First-principles data

With r²SCAN+rVV10 shifted to the HSE06 gap, we obtain for BeTe [R-3m, no. 166] a n_∞ of 2.58, a high-frequency dielectric constant ε_∞ of 6.68, a refractive index at a wavelength of 589 nm of 2.73, an optical birefringence (λ → ∞) of 0.044, a birefringence Δn at 589 nm of 0.058 and an E_onset (direct absorption, α = 1/μm) of 3.91 eV. Experimentally, BeTe (F-43m) has a refractive index of 2.65 (at 589 nm) and an electronic permittivity of 6.9.
Calculations on Ba2ZnBiAs [P21/m] with r²SCAN+rVV10 shifted to the HSE06 gap yield a n_∞ of 3.29, a high-frequency dielectric constant ε_∞ of 10.8, a refractive index at a wavelength of 589 nm of 3.51, an optical birefringence (λ → ∞) of 0.817, a birefringence Δn at 589 nm of 0.368 and an E_onset (direct absorption, α = 1/μm) of 1.02 eV.
With r²SCAN+rVV10 shifted to the HSE06 gap, we obtain for Fr₄PuO₅ [I4, no. 79] a n_∞ of 1.91, a high-frequency dielectric constant ε_∞ of 3.63, a refractive index at a wavelength of 589 nm of 1.95, an optical birefringence (λ → ∞) of 0.077, a birefringence Δn at 589 nm of 0.077 and an Abbe number of 27.
Calculations on garnet-type Na₃Li₃Sc₂F₁₂ with r²SCAN shifted to the HSE06 gap yield a n_∞ of 1.40, a high-frequency dielectric constant ε_∞ of 1.96, a refractive index at a wavelength of 589 nm of 1.41, an Abbe number of 89, an E_onset (direct absorption, α = 1/μm) of 9.52 eV and a theoretical absorption onset relative to the band gap of 0.11 eV.
Calculations on BaYCuSe3 [Cmcm] with r²SCAN+rVV10 shifted to the HSE06 gap yield a n_∞ of 2.55, a high-frequency dielectric constant ε_∞ of 6.52, a refractive index at a wavelength of 589 nm of 2.76, an optical birefringence (λ → ∞) of 0.074, a birefringence Δn at 589 nm of 0.089 and an E_onset (direct absorption, α = 1/μm) of 2.50 eV.
With r²SCAN+U shifted to the HSE06 gap, we obtain for LaBi₃Mn₄O₁₂ [Pm, no. 6] a n_∞ of 2.57, a high-frequency dielectric constant ε_∞ of 6.61, a refractive index at a wavelength of 589 nm of 2.87, an optical birefringence (λ → ∞) of 0.111, a birefringence Δn at 589 nm of 0.222 and an E_onset (direct absorption, α = 1/μm) of 2.18 eV.
Calculations on Na₂CrBr₄ [C2/m, no. 12] with r²SCAN+U+rVV10 shifted to the HSE06 gap yield a n_∞ of 1.73, a high-frequency dielectric constant ε_∞ of 3.01, a refractive index at a wavelength of 589 nm of 1.77, an optical birefringence (λ → ∞) of 0.063, a birefringence Δn at 589 nm of 0.070 and an Abbe number of 29.
Calculations on Tl2CdUS4 [P2/m] with r²SCAN+rVV10 shifted to the HSE06 gap yield a n_∞ of 2.64, a high-frequency dielectric constant ε_∞ of 6.95, a refractive index at a wavelength of 589 nm of 2.85, an optical birefringence (λ → ∞) of 0.122, a birefringence Δn at 589 nm of 0.202 and an E_onset (direct absorption, α = 1/μm) of 2.46 eV.
Calculations on Na₃UCl₇ [P1, no. 1] with r²SCAN+U shifted to the HSE06 gap yield a n_∞ of 1.68, a high-frequency dielectric constant ε_∞ of 2.84, a refractive index at a wavelength of 589 nm of 1.71, an optical birefringence (λ → ∞) of 0.017, a birefringence Δn at 589 nm of 0.022 and an Abbe number of 31.
With r²SCAN+U shifted to the HSE06 gap, we obtain for CoAl₄B₂O₁₀ [P2₁/c, no. 14] a n_∞ of 1.74, a high-frequency dielectric constant ε_∞ of 3.01, a refractive index at a wavelength of 589 nm of 1.75, an optical birefringence (λ → ∞) of 0.008, a birefringence Δn at 589 nm of 0.009 and an Abbe number of 81.
With r²SCAN shifted to the HSE06 gap, we obtain for Hg₅O₄Br₂ [Ibam, no. 72] a n_∞ of 2.35, a high-frequency dielectric constant ε_∞ of 5.50, a refractive index at a wavelength of 589 nm of 2.59, an optical birefringence (λ → ∞) of 0.069, a birefringence Δn at 589 nm of 0.060 and an E_onset (direct absorption, α = 1/μm) of 2.05 eV.
With r²SCAN shifted to the HSE06 gap, we obtain for Li₄SeO₅ [C2/c, no. 15] a n_∞ of 1.70, a high-frequency dielectric constant ε_∞ of 2.88, a refractive index at a wavelength of 589 nm of 1.72, an optical birefringence (λ → ∞) of 0.033, a birefringence Δn at 589 nm of 0.036 and an Abbe number of 51.
With r²SCAN+rVV10 shifted to the HSE06 gap, we obtain for K₂Ni(C₄O₂S₂)₂·2H₂O [P2₁/c, no. 14] a n_∞ of 1.98, a high-frequency dielectric constant ε_∞ of 3.92, a refractive index at a wavelength of 589 nm of 2.09, an optical birefringence (λ → ∞) of 0.640, a birefringence Δn at 589 nm of 0.778 and an E_onset (direct absorption, α = 1/μm) of 2.77 eV.
With r²SCAN shifted to the HSE06 gap, we obtain for Ta₂NiRuSn₂ [I-42d, no. 122] a n_∞ of 4.50, a high-frequency dielectric constant ε_∞ of 20.2, a refractive index at a wavelength of 589 nm of 6.63, an optical birefringence (λ → ∞) of 0.005, a birefringence Δn at 589 nm of 0.111 and an E_onset (direct absorption, α = 1/μm) of 1.26 eV.
Calculations on Sr2AuO2Cl [R-3m] with r²SCAN shifted to the HSE06 gap yield a n_∞ of 1.90, a high-frequency dielectric constant ε_∞ of 3.60, a refractive index at a wavelength of 589 nm of 1.95, an optical birefringence (λ → ∞) of 0.005, a birefringence Δn at 589 nm of 0.002 and an Abbe number of 23.
Calculations on La₆OsCl₁₀ [P-1, no. 2] with r²SCAN+rVV10 shifted to the HSE06 gap yield a n_∞ of 2.68, a high-frequency dielectric constant ε_∞ of 7.17, a refractive index at a wavelength of 589 nm of 2.22, an optical birefringence (λ → ∞) of 0.444, a birefringence Δn at 589 nm of 0.425 and an E_onset (direct absorption, α = 1/μm) of 0.72 eV.